| Formula | Symmetry | Case | experiment | Method | Remark | Result |
|---|---|---|---|---|---|---|
| F2Fe2OSe2Sr2 | I4/mmm | at 12 gigapascals | - | r2SCAN-L | - | calculated bandgap 0.00 eV |
| AgIn3La | I4mm | - | - | rVV10 | doubtful: it includes the strain energy of another functional's geometry | E_f -0.31 eV atom⁻¹ |
| GeMg2O6Ti | C2/m | - | - | r²SCAN | - | E_f -2.66 eV atom⁻¹ |
| YGaO3 | R3c | - | - | r²SCAN | - | hole conductivity effective mass (directional harmonic mean) 2.273 m0; Hill-averaged shear modulus GH 76.88 GPa; Hill Young's modulus EH 197.5 GPa; maximum zone-centre vibrational frequency of the computational cell 697.9 cm⁻¹; mixing enthalpy with respect to R-3c Ga2O3 and R-3c Y2O3 0.360 meV per atom; Poisson's ratio (Hill) 0.285 |
| CuPt4 | I4/m | (001) biaxial strain, ε = -1.6% | - | r2SCAN+SOC | - | atomic volume 14.5 A^3/atom |
| cubic perovskite FeO3Sr | - | +4.5% axial strain along [001] at fixed cross-section | unstrained FeO3Sr (cubic perovskite, Pm-3m): highest zone-centre phonon = 559 cm⁻¹ (300 K, far-infrared ellipsometry) | MACE-MPA-0 (machine-learned potential) | without LO-TO splitting | highest phonon wavenumber at q = 0 (without LO–TO splitting) 422 cm⁻¹ |
| Pb3Sn2Te6Zn | Amm2 | - | - | r2SCAN+SOC | doubtful: it includes the strain energy of another functional's geometry | E_f -0.29 eV atom⁻¹ |
| Ti6BP2 | P-62m | - | - | rev-vdW-DF2 | - | density of electronic states g(E) within roughly 0.2 eV on either side of the Fermi level 0.354 states/eV per atom |